## PtNiAl2 (space group Pmn21), -4.5% uniaxial strain along [010], other dimensions held
PET-MAD-S 1.6 (machine-learned potential) results
elastic strain energy: 14.35 meV per atom
uniaxial stress (tension positive): -7.066 GPa

## InS, sheet, on the lattice of InSe
PBEsol results
ionization energy: 6.2 eV

## SnMo3Se8 (space group Imm2)
PBE+D3(BJ) results
electronic DOS in a window of about ±0.4 eV centered on the Fermi energy: 0.262 states/eV per atom

## Co1 Pd1 Si4 (space group No. 123), (001) plane strained biaxially by +0.75%
PET-OMAD-S (machine-learned potential) results
remark: without LO-TO splitting
highest optical phonon frequency at Γ: 386 cm^-1

## FeB-type YPt
rSCAN results
electronic DOS in a window of about ±0.2 eV centered on the Fermi energy: 0.578 states/eV per atom

## As2 Cr1 V1 (space group No. 164)
PBEsol results
E_form: -0.3 eV/atom

## Pt1 S4 Ta1 (space group No. 10), pressurized to 2 GPa
PBE+D3(BJ) results
electronic DOS in a window of about ±0.2 eV centered on the Fermi energy: 0.584 states/eV per atom

## Fe3AlH (space group Pm-3m), no spin
PBE results
electronic DOS in a window of about ±0.4 eV centered on the Fermi energy: 1.712 states/eV per atom

## Ag1 Au1 Ga2 (space group No. 225)
PBE results
lowest q = 0 optical phonon frequency ν_opt (minus sign if imaginary): 62.55 cm^-1

## Al2 Ba1 O6 Sn1 (space group No. 155)
PBE results
cell volume per atom: 11 A^3/atom

## I1 Lu1 P1 Tl1 (space group No. 160), (0001) plane strained biaxially by -2.4%
PBE+D3(BJ) results
cell volume per atom: 29 A^3/atom

## C7 Sn1 (space group No. 215)
r²SCAN results
arithmetic mean of the Voigt and Reuss shear moduli: 202.5 GPa
modulus of elasticity (Hill average): 488.5 GPa
C11: 526.5 GPa
C12: 152.4 GPa
C44: 213.5 GPa

## lithium metatantalate (LiTaO3) (space group No. 63)
AM05 results
calculated E_g (direct): 3.750 eV
experimental value: LiTaO3 (R3c): smallest direct gap 4.9 eV (298 K)

## Fe1 Ga1 O3 (space group No. 155), +2.4% (11-20) biaxial strain, out-of-plane dimension fixed
PBE results
remark: not the ground state
magnetic moment: 1.0 Bohr magnetons per atom
experimental value: unstrained Fe1 Ga1 O3 (orthorhombic Pc2_1n, Pna21): saturation moment per atom 0.09 μB (ceramic, 5 K, vibrating sample magnetometry)

## Bi2 Mg4 P2 Pb1 (space group No. 123)
r2SCAN+D3(BJ) results
remark: doubtful: it includes the strain energy of another functional's geometry
E_form: -0.2 eV/atom

## ordered SnS0.25Se0.25Te0.5 (space group No. 6)
r²SCAN results
hole effective mass m_h* harmonically averaged over directions: 0.298 m_0

## H2 Li2 O1 S1 (space group No. 6)
r²SCAN results
calculated band gap: 3.7 eV

## Al1 In1 O3 (space group No. 155)
PBE results
remark: doubtful
hole effective mass m_h* harmonically averaged over directions: 1.763 m_0

## ordered Ba0.5Sr0.5TiO3 (space group No. 123), P4/mmm chemical order, 67% hetero-pairs
PBEsol results
unit-cell edge length a: 3.932 Å
cell length c: 7.853 Å
mass per unit volume: 5.699 g/cm³
⟨d_NN⟩: 2.126 Å

## Nb1 O5 Ta1 (space group No. 10), +2.4% (001) biaxial strain, out-of-plane dimension fixed
r²SCAN results
calculated E_g (direct): 3.039 eV

## Mo2 Nb1 W2 (space group No. 42), (001) plane strained biaxially by -1.5%
PBE results
cell volume per atom: 16 A^3/atom

## Ga1 Zr1 (space group No. 187)
PET-MAD-S 1.6 (machine-learned potential) results
cell volume per atom: 20 A^3/atom
experimental value: Ga1 Zr1 (I41/amd): volume 19.20 Å³/atom (diffraction)

## Ba2H3NO6 (space group P-62m), +1% uniaxial strain along [0001]
PBEsol results
unit-cell edge length a: 6.875 Å
cell length c: 3.795 Å
mass per unit volume: 4.144 g/cm³
⟨d_NN⟩: 1.372 Å
shortest Ba–neighbor distance in the first coordination shell: 2.768 Å
distance from barium to the furthest atom in its first coordination sphere: 3.049 Å
experimental value: unstrained Ba2H3NO6 (P-62m): a = 6.907, c = 3.803 Å (single crystal, single-crystal X-ray diffraction)

## γ-indium(II) selenide, (0001) plane strained biaxially by +1%
PBE+D3(BJ) results
relative change in the (0001) interplanar spacing: -0.836 %

## tungsten(IV) sulfide (WS2) (space group No. 194)
LDA results
calculated band gap: 0.8 eV
experimental value: band gap 1.49 eV (scanning tunnelling spectroscopy)

## ordered Zr0.5Ti0.5N (space group No. 166)
LDA results
electronic DOS in a window of about ±0.2 eV centered on the Fermi energy: 0.375 states/eV per atom
⟨v_F⟩: 7.056 10⁵ m/s
structural energy difference relative to the C2/m form: -11.85 meV per atom

## Ag6InSn (space group P4/mmm), -1.5% biaxial strain in the (001) plane
PBEsol results
cell volume per atom: 18 A^3/atom

## matlockite-type SrFCl (space group P4/nmm), +1.2% biaxial strain in the (001) plane
PBEsol results
unit-cell edge length a: 4.141 Å
cell length c: 6.828 Å
mass per unit volume: 4.030 g/cm³
⟨d_NN⟩: 2.665 Å
shortest F–neighbor distance in the first coordination shell: 2.484 Å
distance from fluorine to the furthest atom in its first coordination sphere: 2.484 Å
experimental value: unstrained SrFCl (PbFCl type, P4/nmm): a = 4.129 Å

## Cs5 Li1 S3 (space group No. 189), pressurized to 2 GPa
PET-OMAD-S (machine-learned potential) results
cell volume per atom: 33 A^3/atom

## WMoCuAl5 (space group P4/mmm), +1.5% biaxial strain in the (110) plane
SevenNet-l3i5 (machine-learned potential) results
elastic strain energy: 5.487 meV per atom
average of the two in-plane principal stresses (tension taken as positive): 3.863 GPa

## In5Sc3N8 (space group P222)
SevenNet-l3i5 (machine-learned potential) results
bulk modulus B_0: 126 GPa

## Ta2NbN3 (space group P-6), -1% biaxial strain in the (10-10) plane
PBEsol results
elastic strain energy: 4.898 meV per atom
average of the two in-plane principal stresses (tension taken as positive): -6.630 GPa